Q: What does r²SCAN give for ScNb2O6 (P42/mnm)?
A: The largest atomic moment is 0.19 μB, the magnetisation is 0.00 T, the size of the spin polarisation at Fermi level is 0.00 % and the lead of parallel spins over the best other order is -12 meV per magnetic atom.

Q: What does r²SCAN give for Cr23C6-type Fe23B6 (Fm-3m)?
A: The largest atomic moment is 3.08 μB, the magnetisation is 2.21 T, the size of the spin polarisation at Fermi level is 37 % and the lead of parallel spins over the best other order is 51 meV per magnetic atom.
As measured, Fe23B6 (Fm-3m) has a saturation magnetisation of 1.7 T (298 K).

Q: What does r²SCAN give for CaGd2Te4 (I-42d)?
A: The largest atomic moment is 7.04 μB, the magnetisation is 0.00 T and the lead of parallel spins over the best other order is -4 meV per magnetic atom.

Task: estimate the r²SCAN result for Sc2Fe3Si (P63/mmc).
Answer: largest atomic moment 2.37 μB, magnetisation 0.00 T, size of the spin polarisation at Fermi level 0.00 % and lead of parallel spins over the best other order -53 meV per magnetic atom

Q: What does r²SCAN give for YMnIr (Imma)?
A: The largest atomic moment is 3.53 μB, the magnetisation is 0.00 T, the size of the spin polarisation at Fermi level is 0.00 % and the lead of parallel spins over the best other order is -131 meV per magnetic atom.

Q: What does r²SCAN give for K4MnCl6 (R-3c) (remark: the magnetic order is undecided)?
A: The largest atomic moment is 4.47 μB, the magnetisation is 0.00 T and the lead of parallel spins over the best other order is 0.0 meV per magnetic atom.

Task: estimate the r2SCAN+U result for ZnV2O4 (I41/a).
Answer: largest atomic moment 1.50 μB, magnetisation 0.00 T and lead of parallel spins over the best other order -27 meV per magnetic atom
Measurements on ZnV2O4 (Fd-3m) find an ordered moment of 0.65 μB (for V, in the slightly tetragonal phase below 51 K, at 1.8 K, by neutron diffraction, on a powder).

Task: estimate the r²SCAN result for gadolinium disulfide (P21/c).
Answer: largest atomic moment 6.98 μB, magnetisation 0.00 T and lead of parallel spins over the best other order -3 meV per magnetic atom